First-principles data

According to PBEsol, molybdenum diboride (MoB2) [P63/mmc] (+0.75% uniaxial strain along [1-100]) has a volume of 9 Å³ per atom. Experiment gives unstrained MoB2 (P6/mmm) a volume of 8.36 Å³/atom (diffraction).

According to r2SCAN, CsPbBrCl2 [P4/mmm] (+1.5% uniaxial strain along [001]) has a hole mass (harmonic mean over directions) of 0.193 m_e.

According to SCAN, CsPbI2Br [Pmmm] (started as P21/m) (remark: doubtful: it includes the strain energy of another functional's geometry) has a formation energy of -1.3 eV per atom.

At the PBE+D3(BJ) level, BiNbBr8 [C2/m] (+1.5% biaxial strain in the (001) plane) shows a calculated band gap of 0.3 eV.

According to PBEsol, full-Heusler LiIrGa2 has a bulk modulus of 142 GPa.

At the PET-OMAD-S (machine-learned potential) level, YSc3InN5 [Cm] (remark: without LO-TO splitting) shows a highest zone-center phonon of 614 cm⁻¹.

At the PBEsol level, ScVMo2 [P2/m] (-1.5% biaxial strain in the (010) plane) shows a density of states within about 0.2 eV of the Fermi level of 1.037 states/eV per atom, a mean Fermi velocity of 3.771 10⁵ m/s, an energy relative to the unstrained cell of 4.692 meV/atom and a mean in-plane stress, positive in tension of -2.929 GPa.

At the LDA level, MnFe2Ni [P4/mmm] (-1% uniaxial strain along [001]) (remark: doubtful) shows a density of states within about 0.2 eV of the Fermi level of 1.346 states/eV per atom, a mean Fermi velocity of 2.828 10⁵ m/s, a spin polarisation near the Fermi level of -2.70 %, a largest spin moment on one atom of 1.185 μB, an energy relative to the unstrained cell of 0.750 meV/atom and a uniaxial stress, positive in tension of -2.504 GPa.

At the PET-OMAD-S (machine-learned potential) level, LiFeP [P4/nmm] shows a volume of 13 Å³ per atom.

At the r2SCAN level, LiLaV2O7 [I-4m2] shows a volume of 12 Å³ per atom.

According to PET-OMat-S (machine-learned potential), Ag3Au3Sb2 [R3m] (remark: without LO-TO splitting) has a highest zone-center phonon of 118 cm⁻¹.

At the PBEsol level, V6GaGe [Pm-3] (+2% biaxial strain in the (001) plane, other dimensions held) shows a density of states within about 0.2 eV of the Fermi level of 1.671 states/eV per atom, a largest spin moment on one atom of 0.000 μB and a mean in-plane stress, positive in tension of 7.201 GPa.

At the WC level, FePtNi6 [P4/mmm] (-3% biaxial strain in the (001) plane) shows a density of states within about 0.2 eV of the Fermi level of 1.232 states/eV per atom, a spin polarisation near the Fermi level of -61.03 % and a largest spin moment on one atom of 2.761 μB.

At the PBE level, tungstic oxide (WO3) [Cmcm] shows a volume of 14 Å³ per atom. As measured, WO3 (P21/c) has a volume of 13.24 Å³/atom (diffraction).

At the SevenNet-0 (machine-learned potential) level, CdZnSnO4 [Imma] (remark: without LO-TO splitting) shows a highest zone-center phonon of 564 cm⁻¹.

At the AM05 level, ScYAl2O6 [Imm2] shows a hole mass (harmonic mean over directions) of 1.157 m_e.

At the PBE level, rock-salt hafnium mononitride shows a volume of 12 Å³ per atom. In the lab, it shows a volume of 11.53 Å³/atom (diffraction).

At the r2SCAN level, niobium mononitride (NbN) [I41md] (-0.75% biaxial strain in the (001) plane) shows a calculated smallest direct gap of 0.911 eV.

According to PBE, Re3B [Cmcm] (at 4 GPa) has a density of states within about 0.2 eV of the Fermi level of 0.565 states/eV per atom.

At the MACE-MPA-0 (machine-learned potential) level, ordered Hf0.25Ti0.75Si2 [Imm2] (+4.5% shear strain between [001] and [010]) shows an energy relative to the unstrained cell of 9.608 meV/atom and a shear stress of 4.613 GPa.

According to PBEsol, α-titanium has a density of states within about 0.2 eV of the Fermi level of 1.020 states/eV per atom and a mean Fermi velocity of 2.654 10⁵ m/s.

According to HSE06@PBE, ordered Al0.5Ga0.5As [P3m1] has a calculated smallest direct gap of 1.468 eV.

At the PBE level, Ni2InSb [Pmma] (-2% uniaxial strain along [001]) shows a density of states within about 0.2 eV of the Fermi level of 0.481 states/eV per atom, an energy relative to the unstrained cell of 2.199 meV/atom and a uniaxial stress, positive in tension of -1.999 GPa.

According to PBEsol, ordered PbZr0.5Ti0.5O3 [Pmm2] has a lowest optical phonon at the zone centre (negative if imaginary) of 16.08 cm⁻¹.